Computed values

Calculations on LaNiBi [P63/mmc] with DFT-HSE06 yield a mean atomic volume of 24.7 Å³ per atom.
Calculations on TiPtSi [F-43m] (at 6 GPa) with PET-OMAD-S (machine-learned potential) yield an isotropic average of the lattice thermal conductivity tensor at 300 K of 35.47 W/m·K and a directionally averaged lattice thermal conductivity at 300 K without isotope scattering of 37.34 W/m·K.
Calculations on cubic Laves phase TiCo₂ (+2% isotropic strain within the (110) plane) with DFT-HSE06 yield a mean atomic volume of 11.9 Å³ per atom. In the lab, unstrained TiCo2 (Fd-3m) shows a volume of 12.55 Å³/atom (diffraction).
Calculations on AuAgIn4 [P2/m] (on the lattice of AuAgSn4) with DFT-HSE06 yield an average DOS within approximately ±0.2 eV of the Fermi level of 0.352 states/eV per atom.